Simulation summary

Q: What does r²SCAN+rVV10 give for the (010) surface of CClF3 (space group Cmc21)?
A: The surface energy is 0.09 J/m2.

Task: estimate the r²SCAN, Reuss's bound at 300 K result for Ti4GaC2 (space group Cmcm).
Answer: Reuss bulk modulus at 300 K by r2SCAN 171.6 GPa

Q: What does r²SCAN give for trihafnium tetranitride (space group Fd-3m)?
A: The electronic permittivity by r2SCAN is 8.00.

Q: What does r²SCAN give for spinel CoCr2O4 (space group Fd-3m)?
A: The bulk modulus is 201 GPa.
As measured, it has a bulk modulus of 209 GPa (powder, synchrotron XRD in diamond anvil cell).

Task: estimate the r²SCAN+rVV10 result for Pr2O2Se (space group P-3m1).
Answer: density 6.54 g/cm³ and energy above competing phases -119 meV/atom
Measurements on it find a density of 6.65 g/cm³ (hexagonal).

Q: What does GGA-PBEsol give for Nd4AsTe3 (space group Cmmm) (wavelength: 800, thickness: 10)?
A: The yellowness b* is -7, the chroma C* is 8, the share of sunlight that a flat surface absorbs is 56 %, the transmittance of daylight through a film 10 nm thick is 58 %, the width of the hyperbolic range of photon energy is 0.00 eV and the contrast of the reflectance between polarisations at 800 nm is 12 points.

Task: estimate the r²SCAN result for BeHfTe (space group Cmcm).
Answer: bulk modulus 41 GPa

Task: estimate the HSE result for PrHfF7 (space group P21).
Answer: lattice thermal conductivity along a at 300 K by the Boltzmann equation in HSE06 1.26 W/(m K), lattice thermal conductivity along b at 300 K by the Boltzmann equation in HSE06 1.38 W/(m K), lattice thermal conductivity along c at 300 K by the Boltzmann equation in HSE06 1.04 W/(m K), free path beyond which half of the heat is carried at 300 K by the Boltzmann equation in HSE06 7.4 nm, mean lattice thermal conductivity with one isotope of each element at 300 K by the Boltzmann equation in HSE06 1.22 W/(m K) and share of the heat-carrying phonons' scattering that is by four-phonon collisions at 300 K by the Boltzmann equation in HSE06 28.2 %

Task: estimate the r²SCAN, for the best-conducting or the mean polarisation result for Fe5CoGa2 (space group Pbam) (remark: above a zero of ε1 at 0.70 eV that is too damped to count).
Answer: energy of the lowest plasmon for the best-conducting or the mean polarisation 18.10 eV

Task: estimate the r²SCAN result for Sc2Ni6C (space group P4/mmm).
Answer: width of the hyperbolic range of photon energy 0.00 eV, chroma C* 8, lightness L* 79, redness a* 1, yellowness b* 8 and least plasma energy over polarisations 2.15 eV

Q: What does AMSET without the carriers' screening of phonons (r²SCAN's bands fitted to HSE06's, with spin-orbit coupling) give for silver orthogermanate (space group P42/n)?
A: The mobility of holes at 600 K by AMSET is 5 cm²/(V s), the peak power factor with holes at 600 K by AMSET is 5.6 μW/(cm K²), the Seebeck coefficient with 10¹⁹ holes per cm³ at 600 K by AMSET is 464 μV/K, the peak figure of merit with holes at 600 K for an assumed lattice is 0.30, the mobility of holes at 600 K by AMSET along the second-best axis is 5 cm²/(V s) and the rate at which polar phonons scatter holes in the pure crystal at 600 K is 224.6 per ps.

Q: What does the bands' velocities (r²SCAN, with PBEsol's spin-orbit correction) give for KNa8Tl4 (space group I4/mmm)?
A: The plasma energy in r2SCAN, with any correction for spin-orbit coupling is 3.83 eV.

Task: estimate the r²SCAN result for NdNbO4 (space group C2/c).
Answer: bulk modulus 125 GPa

Q: What does r²SCAN give for ordered Ba0.25Sr0.75ZrO3 (space group Pm)?
A: The lattice thermal conductivity in r2SCAN at 300 K in the best direction is 2.81 W/(m K).

Task: estimate the r²SCAN with the gap of HSE06, with independent particles result for CsGaPH (space group P3m1).
Answer: highest principal refractive index at 1550 nm 2.58

Q: What does r²SCAN give for B20 manganese silicide?
A: The magnetic moment is 1.01 μB/atom.
Measurements on MnSi (P213) find a saturation moment per atom of 0.2 μB (below Curie temperature).

Q: What does r²SCAN give for a (010) slab of AgCuHgSiS4 (space group Pc)?
A: The ionization potential is 5.39 eV.

Task: estimate the r²SCAN+U result for orthorhombic chromium(III) molybdate.
Answer: density 3.55 g/cm³ and energy above competing phases -21 meV/atom

Q: What does r²SCAN give for a (100) slab of A15 Mo3Ge?
A: The work function is 4.34 eV.

Task: estimate the r²SCAN+rVV10 result for a (010) slab of Cu2MgSiSeS3 (space group Pmn21).
Answer: ionization potential 5.14 eV

Task: estimate the r²SCAN, with independent particles result for Ba3NiO5 (space group I4/mcm).
Answer: film's extinction coefficient k at 193 nm 0.45, film's refractive index n at 193 nm 2.19 and thickness for an optical density of 3 at 193 nm 230 nm

Task: estimate the r²SCAN's bands fitted to HSE06's (with spin-orbit coupling) result for AgZn2InSe4 (space group I-42m) (temperature: 900, bands: hse06, doping: 19).
Answer: band gap of the bands used, in HSE06 with spin-orbit coupling, negative for an overlap 1.40 eV

Task: estimate the HSE result for Cu2MgSiTe4 (space group I-42m).
Answer: calculated least direct gap 1.64 eV and calculated band gap with spin-orbit coupling 1.34 eV

Q: What does HSE give for α-cristobalite SiO2 (space group P41212)?
A: The calculated least direct gap is 7.63 eV.
As measured, SiO2 (P42/mnm) has an optical gap of 8.75 eV (single crystal, 290 K, optical absorption threshold).

Q: What does r²SCAN give for Mn4RuAl5 (space group P4/m)?
A: The density is 5.49 g/cm³, the energy above competing phases is 48 meV/atom, the cohesive energy is 4.10 eV/atom and the states at Fermi level is 0.42 per eV per atom.

Q: What does r²SCAN give for SrSc2Se4 (space group Fd-3m)?
A: The electronic permittivity by r2SCAN is 5.93.

Task: estimate the r²SCAN result for Cu3TiTe4 (space group P-43m).
Answer: density 5.98 g/cm³, energy above competing phases -4 meV/atom, cohesive energy 3.58 eV/atom and states at Fermi level 0.95 per eV per atom

Task: estimate the r²SCAN result for a (31-1) slab of Ho2W2C3 (space group C2/m).
Answer: work function 3.56 eV

Q: What does r²SCAN give for Ba4NdIr3O12 (space group C2/m)?
A: The formation energy is -2.19 eV/atom.

Q: What does r²SCAN+rVV10 give for orthorhombic barium digermanide?
A: The density is 5.22 g/cm³, the energy above competing phases is -48 meV/atom and the cohesive energy is 4.09 eV/atom.
As measured, it has a density of 5.14 g/cm³ (orthorhombic BaSi2 type).

Q: What does HSE give for defect chalcopyrite zinc gallium telluride (space group I-4)?
A: The calculated least direct gap is 1.93 eV, the calculated band gap with spin-orbit coupling is 1.58 eV, the density is 5.48 g/cm³ and the energy above competing phases is -16 meV/atom.
In experiments on it, the band gap is 1.35 eV (defect chalcopyrite, 298 K, structure uncertain), the band gap is 1.35 eV (defect chalcopyrite, 298 K, structure assignment uncertain) and the density is 5.67 g/cm³ (defect chalcopyrite, structure uncertain).

Q: What does r²SCAN give for scandium tellurate (space group P42/mnm) (temperature: 300)?
A: The lattice thermal conductivity along c at 300 K by the Boltzmann equation in r2SCAN is 18.71 W/(m K).